| Crystal | Symmetry | Theory | Remark | Calculated energy gap [eV] | experiment |
|---|---|---|---|---|---|
| C11H16O5 | P-1 | HSE06 hybrid DFT | - | 5.21 | - |
| YScF6 | Fm-3m | HSE06 hybrid DFT | - | 9.37 | - |
| B2SO6 | Ibam | HSE06 hybrid DFT | - | 8.77 | - |
| Zn2Fe(PO4)2 | P-1 | HSE06 hybrid DFT | - | 3.62 | - |
| Sr2TmBiO6 | R-3 | HSE06 hybrid DFT | 4f levels left out | 3.83 | - |
| Ba3Ta4O12 | Im-3m | HSE06 hybrid DFT | - | 0.00 | - |
| Mg4Au5Al | P4/mmm | r2SCAN meta-GGA | - | 0.00 | - |
| La3TcO7 | Cmcm | HSE06 hybrid DFT | - | 1.63 | - |
| CsBaInCl6 | P-31c | r2SCAN+rVV10 | - | 4.45 | - |
| TlBaSrCa2Cu3O9 | Pm | r2SCAN meta-GGA | - | 0.00 | - |
| TlAuUS3 | Cmcm | HSE06 hybrid DFT | - | 1.63 | - |
| Cs2AmNb2O7 | Cmcm | HSE06 hybrid DFT | - | 0.00 | - |
| Cu2PuS3 | P2_1/m | HSE06 hybrid DFT | - | 0.20 | - |
| NaPbBrF2 | P4mm | HSE06 hybrid DFT | - | 4.37 | - |
| NiIn(BO3)2 | P-1 | HSE06 hybrid DFT | - | 2.05 | - |
| NbRuAs | Pnma | HSE06 hybrid DFT | - | 0.00 | - |
| La2MnAlO6 | P4/mmm | HSE06 hybrid DFT | - | 0.00 | - |
| Sc6RhZn3 | P2_1/m | r2SCAN meta-GGA | - | 0.00 | - |
| K2AtF | P4/nmm | r2SCAN+rVV10 | - | 4.08 | - |
| TbAuSn | P6_3mc | HSE06 hybrid DFT | 4f levels left out | 0.00 | - |
| Fr2WBr6 | Fm-3m | HSE06 hybrid DFT | - | 1.30 | - |
| Rb3LiCd2F9 | P-3m1 | HSE06 hybrid DFT | - | 0.00 | - |
| K2LaCl5 | Pnma | HSE06 hybrid DFT | - | 6.27 | - |
| GdHBrF | R-3m | HSE06 hybrid DFT | - | 5.43 | - |
| Y4Te3Se | Cmmm | HSE06 hybrid DFT | - | 0.00 | - |
| Ba3Sr5Cu6Co2O24 | Cm | HSE06 hybrid DFT | - | 0.00 | - |
| tetragonal potassium hexabromotellurate | - | HSE06 hybrid DFT | - | 2.71 | K2TeBr6 (P21/c): optical gap 2.17 eV (optical) |
| CrCoP | Pnma | HSE06 hybrid DFT | - | 0.00 | - |
| holmium chromate (HoCrO4) | I4_1/a | HSE06 hybrid DFT | 4f levels left out | 2.17 | - |
| CaPaAsO2 | I4mm | HSE06 hybrid DFT | - | 0.74 | - |
| Fr3Na(O2)4 | I-42m | HSE06 hybrid DFT | - | 2.51 | - |
| CuAu12Al6 | R-3 | r2SCAN meta-GGA | - | 0.00 | - |